Computed values

crystal & space group & case & theory & remark & highest zone-center phonon frequency [cm-1] & experiment \\
\hline
ordered PbSe0.5Te0.5 & P4mm & -0.5% uniaxial strain along [001] & r2SCAN & without LO-TO splitting & 104 & - \\
Sn2SrCaO6 & P4/mmm & - & MACE-MPA-0 (machine-learned potential) & without LO-TO splitting & 752 & - \\
NaCl-type yttrium bismuthide & - & - & PBE & without LO-TO splitting & 138 & - \\
SrZrN2 & R-3m & -1.6% biaxial strain in the (0001) plane & LDA & without LO-TO splitting & 620 & - \\
B2NP & P-3m1 & - & rev-vdW-DF2 & without LO-TO splitting & 729 & - \\
Ti3NbSi8 & Amm2 & - & SevenNet-0 (machine-learned potential) & without LO-TO splitting & 369 & - \\
NiRuGe4 & R-3m & - & SevenNet-l3i5 (machine-learned potential) & without LO-TO splitting & 237 & - \\
CdPSe3 & - & atomically thin sheet, +1% biaxial strain in its plane & r2SCAN & doubtful; without LO-TO splitting & 467 & - \\
PbZnSeTe & Pmm2 & - & PET-OMat-S+D3(BJ) (machine-learned potential) & without LO-TO splitting & 206 & - \\
TeSe3 & P4/mmm & +0.8% uniaxial strain along [001] & LDA & without LO-TO splitting & 174 & - \\
Sn5Ge7 & Cm & - & MACE-MPA-0 (machine-learned potential) & without LO-TO splitting & 235 & - \\
CdCO3 (cadmium carbonate) & R-3c & on the lattice of ZnCO3 & PBE & without LO-TO splitting & 1516 & unstrained CdCO3 (R-3c): highest zone-centre phonon = 1393 cm⁻¹ (powder, Raman at ambient conditions) \\
AlB3N3P & Imm2 & - & rev-vdW-DF2 & without LO-TO splitting & 1240 & - \\
silicon-XII & - & +1% biaxial strain in the (0001) plane & spline MEAM (force field) & doubtful: this method may have relaxed the cell to another structure than the given one; without LO-TO splitting & 549 & unstrained Si (Fd-3m): highest zone-centre phonon = 521 cm⁻¹ (at room temperature, by Raman spectroscopy) \\
vacancy-ordered double perovskite cesium hexaiodostannate(IV) & - & +2% uniaxial strain along [001], other dimensions held & LDA & without LO-TO splitting & 162 & - \\
Mg3P2 & Pn-3m & -0.75% biaxial strain in the (111) plane & PBE & without LO-TO splitting & 383 & - \\
CdCl2 (cadmium(II) chloride) & Pnnm & - & PBEsol & without LO-TO splitting & 274 & - \\
Cd2Zn3Te5 & R3m & - & PBEsol & without LO-TO splitting & 193 & - \\
ordered Ta0.5Nb0.5Al3 & C2/m & - & PET-OMat-S (machine-learned potential) & without LO-TO splitting & 350 & - \\
Mn3Ge & Pm-3m & - & PET-OMat-S (machine-learned potential) & without LO-TO splitting & 306 & - \\
YLuO3 & P3m1 & - & optB88-vdW & without LO-TO splitting & 510 & - \\
WTi & P21/m & +1.5% biaxial strain in the (001) plane, other dimensions held & PBEsol & without LO-TO splitting & 254 & - \\
CuAgCl2 & P3m1 & -2.4% biaxial strain in the (0001) plane & PBE & without LO-TO splitting & 249 & - \\
ordered ScSe0.75S0.25 & Pm-3m & - & PBE & without LO-TO splitting & 247 & - \\